Benchmark for RbGe3NbO9 (P-6c2)

Volume. Calculations give 15.59 Å³/atom with r2SCAN+rVV10, 15.91 Å³/atom with DFT-HSE06 and 15.81 Å³/atom with DFT-r2SCAN. In the lab it is 15.52 Å³/atom (diffraction).

Highest zone-center phonon (calculated without LO-TO splitting). Calculations give 976 cm⁻¹ with DFT-r2SCAN. Measurements give 990 cm⁻¹ (powder, Raman).